Computed values

At the r²SCAN level, TiTaNb2N4 (P4mm) shows a crystal density of 9.364 g/cc, a mean nearest-neighbour distance of 2.175 Å, a lattice parameter a of 3.058 Å, a lattice parameter c of 8.926 Å and an average Ti-site bond length (6 nearest neighbors) of 2.176 Å.
At the GGA-PBEsol level, Y2InCu3O6 (C2/m) shows a crystal density of 5.465 g/cc, a mean nearest-neighbour distance of 1.919 Å, a lattice parameter a of 5.981 Å, a b of 10.36 Å, a lattice parameter c of 6.025 Å and a β (conventional cell) of 109.4 degrees.
According to r²SCAN, rocksalt SiC (Fm$\bar{3}$m) has a crystal density of 4.071 g/cc, a mean nearest-neighbour distance of 2.015 Å, a lattice parameter a of 4.029 Å and a minimum Si–neighbor distance d$_{min}$ of 2.015 Å. In experiments on SiC (2H wurtzite, P63mc), the density is 3.2 g/cm³ (single crystal, X-ray density, X-ray diffraction).
According to GGA-PBEsol, rocksalt SrS (Fm$\bar{3}$m) has a crystal density of 3.740 g/cc, a mean nearest-neighbour distance of 2.984 Å, a lattice parameter a of 5.968 Å and an average Sr-site bond length (6 nearest neighbors) of 2.984 Å. In the lab, it shows a density of 3.643 g/cm³ and a = 6 Å (rock-salt).
At the GGA-PBEsol level, In2GaN3 (I4/mmm) shows a crystal density of 8.158 g/cc, a mean nearest-neighbour distance of 2.170 Å, a lattice parameter a of 3.208 Å, a lattice parameter c of 13.50 Å and an average In-site bond length (6 nearest neighbors) of 2.281 Å.
At the GGA-PBEsol level, Rb$_6$Te$_2$Se (Immm) shows a crystal density of 3.307 g/cc, a mean nearest-neighbour distance of 3.517 Å, a lattice parameter a of 5.853 Å, a b of 8.292 Å, a lattice parameter c of 17.53 Å and an average distance d$_{avg}$ from Se to the 8 nearest atoms of 3.498 Å.
At the GGA-PBEsol level, L11 PtAg shows a crystal density of 16.11 g/cc, a mean nearest-neighbour distance of 2.767 Å, a lattice parameter a of 2.767 Å, a lattice parameter c of 14.13 Å and an average Ag-site bond length (12 nearest neighbors) of 2.806 Å.
At the r²SCAN level, TiTaRu2 (P4/mmm) shows a crystal density of 11.91 g/cc, a mean nearest-neighbour distance of 2.678 Å, a lattice parameter a of 3.094 Å, a lattice parameter c of 6.280 Å and an average Ru-site bond length (12 nearest neighbors) of 2.822 Å.
At the GGA-PBEsol level, ordered Mg$_{0.25}$Zn$_{0.75}$Te (P$\bar{4}$3m) shows a crystal density of 5.184 g/cc, a mean nearest-neighbour distance of 2.656 Å, a lattice parameter a of 6.163 Å, an average distance d$_{avg}$ from Zn to the 4 nearest atoms of 2.643 Å and an average distance d$_{avg}$ from Mg to the 4 nearest atoms of 2.750 Å.
At the GGA-PBEsol level, RuAl (P6$_3$/mmc) shows a crystal density of 7.730 g/cc, a mean nearest-neighbour distance of 2.566 Å, a lattice parameter a of 2.835 Å, a lattice parameter c of 7.902 Å and an average Ru-site bond length (12 nearest neighbors) of 2.700 Å. Experimentally, RuAl (CsCl type (B2), Pm-3m) has a density of 7.87 g/cm³ (theoretical density).
According to GGA-PBEsol, NbTaCo6 (P-6m2) has a crystal density of 11.28 g/cc, a mean nearest-neighbour distance of 2.451 Å, a lattice parameter a of 5.102 Å, a lattice parameter c of 4.097 Å and an average Ta-site bond length (12 nearest neighbors) of 2.561 Å.
According to GGA-PBEsol, LuTi$_3$N$_4$ (Pm$\bar{3}$m) has a crystal density of 7.618 g/cc, a mean nearest-neighbour distance of 2.169 Å, a lattice parameter a of 4.338 Å, an average distance d$_{avg}$ from Lu to the 6 nearest atoms of 2.169 Å and an average distance d$_{avg}$ from Ti to the 6 nearest atoms of 2.169 Å.
According to r²SCAN, ordered Sn$_{0.25}$Si$_{0.75}$ (P$\bar{4}$m2) has a crystal density of 3.604 g/cc, a mean nearest-neighbour distance of 2.438 Å, a lattice parameter a of 4.031 Å, a lattice parameter c of 5.755 Å and an average Sn-site bond length (4 nearest neighbors) of 2.561 Å.
According to GGA-PBEsol, PdSiGe (I$\bar{4}$m2) has a crystal density of 6.806 g/cc, a mean nearest-neighbour distance of 2.596 Å, a lattice parameter a of 3.643 Å, a lattice parameter c of 7.617 Å and an average Si-site bond length (10 nearest neighbors) of 2.813 Å.
At the GGA-PBEsol level, MgCu2-type SrAl$_2$ shows a crystal density of 3.408 g/cc, a mean nearest-neighbour distance of 3.067 Å, a lattice parameter a of 8.203 Å and an average Sr-site bond length (16 nearest neighbors) of 3.438 Å. In the lab, it shows a = 8.325 Å. In the lab, SrAl2 (orthorhombic, Imma) shows a density of 3.12 g/cm³.
At the GGA-PBEsol level, rock-salt GaTe (Fm-3m) shows a crystal density of 6.713 g/cc, a mean nearest-neighbour distance of 2.901 Å, a lattice parameter a of 5.801 Å and an average Ga-site bond length (6 nearest neighbors) of 2.901 Å. When GaTe (monoclinic, C2/m) is measured, the density is 5.44 g/cm³.
According to GGA-PBEsol, MoRu$_2$Al (P4/mmm) has a crystal density of 9.725 g/cc, a mean nearest-neighbour distance of 2.622 Å, a lattice parameter a of 4.287 Å, a lattice parameter c of 3.021 Å and an average Mo-site bond length (8 nearest neighbors) of 2.622 Å.
At the GGA-PBEsol level, Ga2AlSb3 (I-4m2) shows a crystal density of 5.105 g/cc, a mean nearest-neighbour distance of 2.653 Å, a lattice parameter a of 4.343 Å, a lattice parameter c of 18.34 Å and an average Sb-site bond length (4 nearest neighbors) of 2.655 Å.
According to GGA-PBEsol, fluorite-type NiSi$_2$ (-2.25% uniaxial deformation along [001]) has a crystal density of 4.890 g/cc, a mean nearest-neighbour distance of 2.332 Å, a d$_{min}$(Si–first shell) of 2.332 Å, a distance from Si to its farthest first-shell neighbor of 2.332 Å and a mean strain normal to the load axis of 0.992 %. Experiment gives unstrained NiSi2 (cubic, Fm-3m) a density of 4.83 g/cm³ (298 K).
According to GGA-PBEsol, rocksalt LiCl (Fm$\bar{3}$m) has a crystal density of 2.172 g/cc, a mean nearest-neighbour distance of 2.530 Å, a lattice parameter a of 5.061 Å and an average Cl-site bond length (6 nearest neighbors) of 2.530 Å. As measured, it has a density of 2.068 g/cm³ (single crystal, 295 K) and a = 5.13 Å (cF8).
At the GGA-PBEsol level, HgPb$_3$F$_8$ (Pm$\bar{3}$m) shows a crystal density of 8.293 g/cc, a mean nearest-neighbour distance of 2.466 Å, a lattice parameter a of 5.800 Å, an average distance d$_{avg}$ from Pb to the 8 nearest atoms of 2.535 Å and an average distance d$_{avg}$ from Hg to the 8 nearest atoms of 2.443 Å.
According to GGA-PBEsol, α-Ti (P6$_3$/mmc) has a crystal density of 4.778 g/cc, a mean nearest-neighbour distance of 2.838 Å, a lattice parameter a of 2.893 Å, a lattice parameter c of 4.589 Å and an average Ti-site bond length (12 nearest neighbors) of 2.866 Å. Measurements on Ti (P63/mmc) find a density of 4.51 g/cm³ (α, hexagonal close-packed, 298 K) and a = 2.95, c = 4.69 Å (hcp, 298 K).
According to GGA-PBEsol, pyrite-type RhSe2 (Pa-3) has a crystal density of 8.058 g/cc, a mean nearest-neighbour distance of 2.485 Å, a lattice parameter a of 5.991 Å and an average Rh-site bond length (6 nearest neighbors) of 2.485 Å. As measured, it has a density of 8.012 g/cm³ (pyrite, powder, X-ray density) and a = 6.002 Å (pyrite).
At the GGA-PBEsol level, SrZnPF (P4/nmm) shows a crystal density of 4.758 g/cc, a mean nearest-neighbour distance of 2.460 Å, a lattice parameter a of 3.986 Å, a lattice parameter c of 8.917 Å and an average P-site bond length (4 nearest neighbors) of 2.466 Å. When it is measured, a = 4.032, c = 9.011 Å (diffraction).